Calculated properties

r2SCAN+U+rVV10 predicts that trigonal Br8CaCsMn2 [P-3, No. 147] has a calculated energy band gap of 0.0 eV.
r2SCAN+rVV10 gives Au5Bi2Sb2 [C2/m] a calculated energy band gap of 0.0 eV.
hybrid DFT (HSE06) predicts that monoclinic Ba3CaTe4 [P2/c, No. 13] has a calculated energy band gap of 2.3 eV.
r2SCAN+rVV10 predicts that monoclinic AsBaF [C2/m, No. 12] has a calculated energy band gap of 0.0 eV.
hybrid DFT (HSE06) predicts that orthorhombic H2INaS [Pmma, No. 51] has a calculated energy band gap of 4.9 eV.
r2SCAN+rVV10 gives Sr3RhSb3 [C2/m] a calculated energy band gap of 0.0 eV.
hybrid DFT (HSE06) predicts that C9H14N3O10S3Tb [P-1] (remark: 4f levels left out) has a calculated energy band gap of 4.5 eV.
hybrid DFT (HSE06) predicts that trigonal F9HgK3Zn2 [P-3m1, No. 164] has a calculated energy band gap of 4.2 eV.
hybrid DFT (HSE06) predicts that tetragonal FeGeMg [P4/nmm, No. 129] has a calculated energy band gap of 0.0 eV.
hybrid DFT (HSE06) gives monoclinic Na2NpS6Y2 [C2/m, No. 12] a calculated energy band gap of 3.0 eV.
hybrid DFT (HSE06) gives orthorhombic STi2 [Pnnm, No. 58] a calculated energy band gap of 0.0 eV. As measured, it has a band gap of 0 eV (metallic, no gap).
DFT (r2SCAN) gives trigonal K3LiO8Se2 [P-3m1, No. 164] a calculated energy band gap of 4.7 eV.
hybrid DFT (HSE06) predicts that TbTaO4 [P2/c] (remark: 4f levels left out) has a calculated energy band gap of 5.7 eV. As measured, TbTaO4 (C2/c) has a band gap of 4.0 eV (optical transmittance).
hybrid DFT (HSE06) predicts that KMnP2Se7 [P1] has a calculated energy band gap of 0.2 eV.
hybrid DFT (HSE06) gives SrSnTeO6 [P312] a calculated energy band gap of 4.6 eV.
DFT (r2SCAN) predicts that tetragonal LaMgNiSi2 [I-4m2, No. 119] has a calculated energy band gap of 0.0 eV.
hybrid DFT (HSE06) predicts that tetragonal CdLiRbSe2 [I-4m2, No. 119] has a calculated energy band gap of 2.5 eV.
hybrid DFT (HSE06) predicts that tetragonal Br4Cl2Cs2Te [I4/mmm, No. 139] has a calculated energy band gap of 2.6 eV.
hybrid DFT (HSE06) gives monoclinic Br8H2NaOs [C2/m, No. 12] a calculated energy band gap of 1.4 eV.
hybrid DFT (HSE06) gives LiAgGa2Te4 [I-4] a calculated energy band gap of 2.0 eV.
hybrid DFT (HSE06) gives tetragonal BiGeLaRh2 [P4/nmm, No. 129] a calculated energy band gap of 0.0 eV.
hybrid DFT (HSE06) predicts that K2ThNpTe4 [P2/m] has a calculated energy band gap of 0.0 eV.
hybrid DFT (HSE06) predicts that monoclinic Be2F6KNa [C2/c, No. 15] has a calculated energy band gap of 9.7 eV.
hybrid DFT (HSE06) gives orthorhombic BaO3Sn2 [Imma, No. 74] a calculated energy band gap of 1.3 eV.